Calculated properties

At the HSE06 hybrid DFT level, Ti4Li2O9 (#165) shows a computed E_g (direct) of 4.24 eV and a density ρ of 3.88 g/cm³.
At the HSE06 hybrid DFT level, EuTa2O6 (Pnma) shows a computed E_g (direct) of 0.92 eV.
According to HSE06 hybrid DFT, Rh3CoBi4Te4 (#146) has a computed E_g (direct) of 0.59 eV.
At the HSE06 hybrid DFT level, GaZnON (#156) shows a computed E_g (direct) of 2.65 eV and a computed electronic band gap E_g with SOC included of 2.64 eV.
At the HSE06 hybrid DFT level, ThY2Si12O4 (#166) shows a computed E_g (direct) of 2.07 eV.
According to HSE06 hybrid DFT, Hf2YbSmSi8C3N11 (#1) (remark: 4f levels left out) has a computed E_g (direct) of 2.30 eV.
At the HSE06+D3 level, ThTeS (#160) shows a computed E_g (direct) of 2.56 eV, a density ρ of 7.20 g/cm³ and an E_hull (compound itself excluded from the hull) of 271 meV/atom.
At the HSE06+D3 level, BiAl3In2Sb4 (#160) shows a computed E_g (direct) of 1.07 eV and an E_hull (compound itself excluded from the hull) of 41 meV/atom.
According to HSE06 hybrid DFT, SnCdCuRb4As (#51) has a computed E_g (direct) of 0.75 eV and a computed electronic band gap E_g with SOC included of 0.76 eV.
According to HSE06 hybrid DFT, As2Se2S (P21) has a computed E_g (direct) of 1.84 eV and a computed electronic band gap E_g with SOC included of 1.82 eV. In the lab, As2Se2S (amorphous) shows an optical gap of 1.94 eV.
At the r2SCAN meta-GGA level, InKTe (#62) shows a computed E_g (direct) of 1.33 eV.
At the HSE06+D3 level, NaGeN (#160) shows a computed E_g (direct) of 3.39 eV, a density ρ of 4.51 g/cm³ and an E_hull (compound itself excluded from the hull) of 36 meV/atom.
According to HSE06 hybrid DFT, AgAs2 (#14) has a computed E_g (direct) of 1.20 eV, a density ρ of 6.20 g/cm³ and an E_hull (compound itself excluded from the hull) of 11 meV/atom.
At the HSE06 hybrid DFT level, ZnBe2N2 (Cmc21) shows a computed E_g (direct) of 3.74 eV.
According to HSE06 hybrid DFT, InF3 (R-3c) has a computed E_g (direct) of 6.47 eV. In experiments on it, the band gap is 8.2 eV.
According to HSE06 hybrid DFT, Nb3YO6 (#155) has a computed E_g (direct) of 2.33 eV and a computed electronic band gap E_g with SOC included of 2.05 eV.
According to HSE06 hybrid DFT, BeZnSe2 (#122) has a computed E_g (direct) of 3.58 eV and a computed electronic band gap E_g with SOC included of 3.44 eV.
According to HSE06 hybrid DFT, Ta2Zr6O17 (#46) has a computed E_g (direct) of 4.32 eV.
At the HSE06 hybrid DFT level, Ca4Li2SbAsO2 (#123) shows a computed E_g (direct) of 1.10 eV.
According to r2SCAN+U, Mn3Be2O8 (#166) has a computed E_g (direct) of 1.80 eV.
At the HSE06 hybrid DFT level, (NOF2)(BF4) (P1) shows a computed E_g (direct) of 4.12 eV.
According to HSE06 hybrid DFT, MgZrN2 (P3m1) has a computed E_g (direct) of 4.18 eV, a density ρ of 4.73 g/cm³ and an E_hull (compound itself excluded from the hull) of 97 meV/atom.
According to r2SCAN meta-GGA, thallium metaphosphate (#19) has a computed E_g (direct) of 3.97 eV.
At the HSE06 hybrid DFT level, aluminum nitride (#178) shows a computed E_g (direct) of 1.95 eV. As measured, AlN (F-43m) has a smallest direct gap of 5.93 eV (film, spectroscopic ellipsometry).